Computed values

WMo3N2 (space group Imm2) (+3% biaxial strain in the (001) plane) was studied in PET-OMat-S (machine-learned potential), where its cell volume per atom equals 12.4 Å3/atom. Within PBEsol, Mn3NRu (space group C2) (remark: not the ground state; doubtful) is found to have a magnetic moment per atom of 0.70 μ_B/atom. Within GW (G₀W₀@PBE), Ge2O6TiZr (space group Fm-3m) is found to have a calculated minimum direct band gap of 1.728 eV. Within Stillinger-Weber (force field), CdHgSSe (space group R3m) (at 4 GPa) (remark: without LO-TO splitting) is found to have a highest-frequency Γ mode without LO–TO splitting of 376 cm^-1. Within SevenNet-l3i5 (machine-learned potential), C8Si7Sn (space group P3m1) (-3% uniaxial strain along [11-20]) is found to have an energy difference ΔE with respect to the unstrained lattice of 9.770 meV per atom and a σ (uniaxial, tension positive) of -9.237 GPa. AlCTaTi (space group P-3m1) (P-3m1 order with 17% unlike pairs) was studied in r2SCAN, where its cell volume per atom equals 14.0 Å3/atom. Within PBE, SnSi4Ge5 (space group R3m) (-1% biaxial strain in the (11-20) plane) is found to have a lattice strain Δd/d0 of the (11-20) planes of 0.554 %. Within rev-vdW-DF2, GeO4Sn3 (space group Cm) (at 2 GPa) is found to have a hole effective mass (harmonic mean over directions) of 0.981 m_e. Within PET-MAD-S 1.6 (machine-learned potential), indium (In) (space group I41/amd) is found to have a cell volume per atom of 26.9 Å3/atom. Measurements on In (I4/mmm) find a volume of 25.49 Å³/atom (diffraction). AgCo2Pd (space group P-6m2) (-1.6% uniaxial strain along [1-100]) was studied in PBE, where its near-Fermi-level density of states (DOS, window half-width ≈ 0.4 eV) equals 1.112 states/eV per atom, its spin polarization near the Fermi level equals -72.94 %, its maximum atom-resolved spin moment equals 1.930 μB, its energy difference ΔE with respect to the unstrained lattice equals 2.123 meV per atom and its σ (uniaxial, tension positive) equals -3.030 GPa. CrMo2Sc (space group P2/m) (+2% biaxial strain in the (100) plane, other dimensions held) was studied in PBEsol, where its average nearest-neighbour interatomic distance equals 2.686 Å, its shortest Cr–neighbor distance in the first coordination shell equals 2.664 Å and its longest Cr–neighbour distance in the first coordination sphere equals 2.771 Å. O6PbSnTi2 (space group P4/mmm) was studied in MACE-MPA-0+D3(BJ) (machine-learned potential), where its C44 equals 92.02 GPa, its Poisson's ratio (Voigt–Reuss–Hill average) equals 0.293, its longitudinal sound speed in the polycrystalline material equals 6.704 km/s, its shear sound speed (polycrystalline) equals 3.626 km/s and its Debye temperature from elastic wave velocities equals 523.4 K. Ta3Nb4WC4 (space group P3m1) was studied in PBE (remark: doubtful: it includes the strain energy of another functional's geometry), where its formation energy per atom equals -0.54 eV atom⁻¹. Al4AsP2Sb (space group R3m) was studied in MACE-MPA-0+D3(BJ) (machine-learned potential), where its lowest ω_opt(Γ) (< 0 if imaginary) equals 53.98 cm^-1. Within PET-OMat-S (machine-learned potential), pyrochlore lanthanum zirconate (-0.5% uniaxial strain along [111]) is found to have an energy difference ΔE with respect to the unstrained lattice of 0.249 meV per atom and a σ (uniaxial, tension positive) of -1.098 GPa. Within PET-OMat-S+D3(BJ) (machine-learned potential), c-boron nitride is found to have a cell volume per atom of 5.9 Å3/atom. Experimentally, it has a volume of 5.91 Å³/atom (diffraction). CoHf2 (space group Fm-3m) was studied in RPBE, where its lowest ω_opt(Γ) (< 0 if imaginary) equals 152.2 cm^-1. A sheet of Sn2Ge2Se5S3 (+1.2% biaxial strain in its plane) was studied in PBEsol, where its calculated band-gap energy equals 0.42 eV. Within LDA, CaO2RuSe (space group P4/mmm) (at 10 GPa) (remark: doubtful) is found to have a maximum atom-resolved spin moment of 0.001 μB. GdInMnO4 (space group I4mm) (on the lattice of GdCuInO4) was studied in PBEsol, where its near-Fermi-level density of states (DOS, window half-width ≈ 0.2 eV) equals 0.303 states/eV per atom, its spin polarization near the Fermi level equals -57.79 % and its maximum atom-resolved spin moment equals 6.758 μB. HfVO4 (space group P-4m2) was studied in PBEsol, where its lowest ω_opt(Γ) (< 0 if imaginary) equals -153.4 cm^-1. LaSr (space group Cmmm) was studied in PET-MAD-S 1.6 (machine-learned potential), where its cell volume per atom equals 42.6 Å3/atom. Within PBEsol, Mo2NbTa (space group C2/m) is found to have a formation energy per atom of -0.09 eV atom⁻¹. Within r2SCAN, CrNa4O4 (space group P-1) is found to have a maximum atom-resolved spin moment of 1.850 μB.